Calculated properties

CuNi5Ge2 [Pbam, No. 55], neutral v_Cu center, 32-atom supercell, referenced to the pure elements; r²SCAN; ΔEf: 0.78 eV
Ag2MgI4 [I-42m, No. 121]; PBEsol+D3(BJ); single-crystal elastic constant C33: 26.56 GPa; single-crystal elastic constant C44: 6.84 GPa; highest zone-center phonon frequency of the computed cell: 274.0 cm^-1; ν (Hill average): 0.409; longitudinal sound speed in the polycrystalline material: 2.440 km/s; polycrystalline transverse sound velocity: 0.957 km/s
YTiIr2Al [I-4m2], (100) surface, 8.0 Å film; optB86b-vdW (remark: doubtful: it includes the strain energy of another functional's geometry); E_surf: 1.89 J m-2
MoWS4 [Cmm2, No. 35], 2D form, 1-layer; HSEsol; calculated minimum direct energy gap: 2.202 eV; vs experimental value: bulk Mo0.5W0.5S2 (alloy, 2H, P63/mmc): smallest direct gap 1.94 eV (80 K, reflectance spectroscopy)
TiZrGe2O8 (010) [Cmm2, No. 35], 9.8-Å-thick slab; rigid-ion Morse (force field); E_surf: 1.92 J m-2
ZnPdPtSc (100) [I-4m2, No. 119], 4.1-Å-thick slab; r²SCAN; average distance from each atom to its closest neighbor: 2.566 Å; vertical distance between the film's topmost and bottommost nuclei: 2.393 Å; min. internuclear distance: 2.544 Å
Cd2SnO4 [Pbam]; r²SCAN; lattice parameter along the a axis: 5.586 Å; b-axis lattice constant: 9.938 Å; unit-cell edge length c: 3.201 Å; vs experimental value: a = 5.546, b = 9.888, c = 3.193 Å (diffraction, on the paper's own axes)
Mo4V5 [I4/mmm, No. 139], neutral N_i center, supercell of 27 atoms; LDA; N(E) within ~0.4 eV of EF: 0.776 states/eV per atom
AlBN2 [P-4m2], (100) surface, 12.6 Å film; vdW-DF3-opt2; VBM depth below vacuum: 5.85 eV
Al5Rh4Ir [P4/mmm, No. 123]; r²SCAN; lattice parameter along the a axis: 2.979 Å; unit-cell edge length c: 14.91 Å
MgVO3 [Cmcm], (010) surface, 15.2 Å film; LDA; E_vac − E_CBM: 4.04 eV
rhombohedral dibismuth triselenide [R-3m, No. 166], Lu_Bi center, on 1 of 14 sublattice sites; SevenNet-0+D3(BJ) (machine-learned potential); substitutional energy: -3.36 eV
Mn3ReO6 [P21/c]; GGA-PBEsol (remark: not the ground state; doubtful); E_form: -1.44 eV per atom
Cr3V4 (010) [Cm, No. 8], 7.2-Å-thick slab; BLYP (remark: doubtful: it includes the strain energy of another functional's geometry); E_surf: 2.59 J m-2
NiBaGe (010) [Pnma, No. 62], 4.2-Å-thick slab; r²SCAN; calculated minimum direct energy gap: 0.309 eV
rock-salt indium monophosphide, W_In center, on 1 of 16 sublattice sites; rMS-RPBEl (remark: doubtful: it includes the strain energy of another functional's geometry); substitutional energy: 0.45 eV
ErScP2O8 [I-4m2]; r²SCAN+rVV10 (remark: doubtful: it includes the strain energy of another functional's geometry); E_form: -3.26 eV per atom
Sn2S3Te [P1], neutral S vacancy (site 2 of 6), 24-atom cell; HSEsol; N(E) within ~0.4 eV of EF: 0.100 states/eV per atom
Y5Te, film, in (110) orientation,, about 13 Å thick, with scandium in place of the outermost yttrium; HSE; vacuum work function: 2.86 eV
VMoS3Te [P-6m2, No. 187], neutral Va_S center (site 3 of 3), 36-atom supercell, referenced to the pure elements; rVV10; ΔEf: 1.37 eV
Ni2Fe3Mn2 [C2/m, No. 12]; r²SCAN (remark: not the ground state); N(E) within ~0.2 eV of EF: 0.820 states/eV per atom; spin polarization near EF: -29.02 %; maximum atom-resolved spin moment: 3.068 μB
GdOCl (gadolinium oxide chloride) [P4/nmm, No. 129], (100) face, 7.8-Å-thick slab; GGA-PBEsol; E_surf: 0.76 J m-2
Hf3SSe3Te2 [P3m1, No. 156]; HSE06+D3(BJ); N(E) within ~0.4 eV of EF: 0.120 states/eV per atom
Cu7Si [Fm-3m], neutral Cu vacancy (next to 12 Cu), 32-atom cell, Si-rich; GGA-PBEsol; ΔEf: 0.77 eV